Computed values

| Formula | Space group | System | expt. | Functional | Remark | Result |
|---|---|---|---|---|---|---|
| tetragonal copper zinc selenide (Cu5ZnSe) | P4/mmm | - | - | TM | - | enthalpy of formation 0.01 eV atom⁻¹ |
| orthorhombic Rb4I3BrF4 | Amm2 | - | - | HSE06 | - | enthalpy of formation -1.86 eV atom⁻¹ |
| trigonal hafnium zirconium platinum nitride (HfZr3Pt2N2) | P3m1 | - | - | MACE-MPA-0 (machine-learned potential) | - | bulk modulus B_0 158 GPa |
| rhombohedral CsAsSTe | R3m | - | - | r2SCAN | - | enthalpy of formation -0.50 eV atom⁻¹ |
| In4Cu4BiSb3 | P-43m | - | - | PBEsol | doubtful | electronic density of states near the Fermi level (within about 0.4 eV) 0.484 states/eV per atom |
| Cu2GeS3 | Imm2 | -2.25% uniaxial strain along [010], other dimensions held | - | HSE06 | - | softest optical mode frequency at q = 0 (negative if unstable) 67.62 cm-1 |
| hexagonal BN | P-6m2 | -4.5% uniaxial deformation along [1-100], cell otherwise fixed | unstrained BN (P-6m2): optical gap 6.04 eV (deep-UV cryogenic micro-photoluminescence of the exciton) | r2SCAN | - | theoretical bandgap 4.96 eV |
| orthorhombic barium calcium telluride (Ba3CaTe4) | Cmmm | biaxial ε_∥ = -2%, (001) plane | - | optB88-vdW | - | strain energy 6.848 meV/atom; average in-plane normal stress (+ tensile, − compressive) -1.420 GPa |
| cubic platinum germanide (PtGe2) | Fm-3m | fixed PtSn2 cell | - | r2SCAN | - | electronic density of states near the Fermi level (within about 0.2 eV) 0.490 states/eV per atom; Fermi velocity averaged over the Fermi surface 7.506 10⁵ m/s |
| Ba3Y4O9 | R-3 | - | - | LDA | - | cell volume per atom 16.3 Å^3/atom |
| orthorhombic Ta-Mo-Pt compound TaMoPt4 | Pmmm | - | - | r2SCAN | - | enthalpy of formation -0.59 eV atom⁻¹ |
| KZrF5 | Immm | - | - | PBEsol | without LO-TO splitting | ω_max(Γ) 591 cm-1 |
| orthorhombic Co-Pd-Ag-In compound CoPdAgIn | Pmmm | - | - | HISS | - | softest optical mode frequency at q = 0 (negative if unstable) 101.3 cm-1 |
| hexagonal Ca-Au-Al compound CaAuAl | P-62m | - | - | r²SCAN+SOC | - | enthalpy of formation -0.72 eV atom⁻¹ |
| MgZn4S4Te | P1 | - | - | PBEsol | - | cell volume per atom 21.4 Å^3/atom |
| trigonal tantalum titanium vanadium nitride (TaTiVN3) | P3 | - | - | PBEsol | - | C33 644.0 GPa; C44 154.9 GPa; Poisson's ratio (Voigt–Reuss–Hill average) 0.256; polycrystalline P-wave velocity 7.622 km/s; polycrystalline shear wave velocity 4.364 km/s; elastic-constant Debye temperature T_D 667.2 K |
| Au2AgZn | P4/mmm | - | - | MACE-MPA-0 (machine-learned potential) | - | shear modulus (VRH average) 19.57 GPa; modulus of elasticity (Hill average) 55.25 GPa; C11 113.7 GPa; C12 95.80 GPa; C13 101.9 GPa; C33 114.0 GPa |
| orthorhombic zirconium titanium telluride (ZrTi5Te4) | Cmmm | - | - | r²SCAN+D3(BJ)-ATM | - | electronic density of states near the Fermi level (within about 0.4 eV) 0.688 states/eV per atom; formation energy referenced to the I4/mmm phases of Zr3Te2 and Ti3Te2 21.37 meV/atom |
| hexagonal Au-Ag-In compound Au2Ag3In | P-6m2 | - | - | vdW-DF-cx | - | electronic density of states near the Fermi level (within about 0.2 eV) 0.251 states/eV per atom |
| hexagonal ScHAt2 | P6_3/mmc | - | - | r²SCAN+D3(BJ) | - | cell volume per atom 25.6 Å^3/atom |
| K2Sb2STe2Se | P1 | - | - | AM05 | - | enthalpy of formation -0.61 eV atom⁻¹ |
| monoclinic GeSi5 | C2/m | - | - | GFN1-xTB (tight binding) | - | cell volume per atom 22.4 Å^3/atom |
| tetragonal Y-Ga-Al compound Y2GaAl | P4/mmm | - | - | r2SCAN | - | theoretical bandgap 0.00 eV |
| orthorhombic Ga3SbNAs3 | Pmm2 | - | - | HISS | - | electronic density of states near the Fermi level (within about 0.2 eV) 0.270 states/eV per atom |
| tetragonal Hf-Ir compound Hf2Ir | I4/mcm | - | - | HSE06 | - | theoretical bandgap 0.00 eV |
| rhombohedral beryllium cadmium zinc telluride (BeCd2ZnTe4) | R3m | - | - | rVV10+U | - | theoretical minimum direct energy gap 0.858 eV |
| tetragonal strontium calcium bromide (Sr3CaBr8) | I4/mmm | - | - | WC | - | cell volume per atom 31.3 Å^3/atom |
| Li2AlInSe4 | I-4 | - | - | SOGGA11 | - | theoretical bandgap 3.12 eV |
| FeMg2 | Cmcm | - | - | PBEsol | - | softest optical mode frequency at q = 0 (negative if unstable) 28.00 cm-1 |
| trigonal indium aluminum nitride (In5AlN6) | P3m1 | - | - | r2SCAN | - | cell volume per atom 14.7 Å^3/atom |
| Nb4CuIn | I422 | - | - | HSE06 | - | cell volume per atom 17.7 Å^3/atom |
| tetragonal Cu-Zn-Al compound Cu4Zn2Al | I4/mmm | - | - | PBEsol | - | cell volume per atom 13.4 Å^3/atom |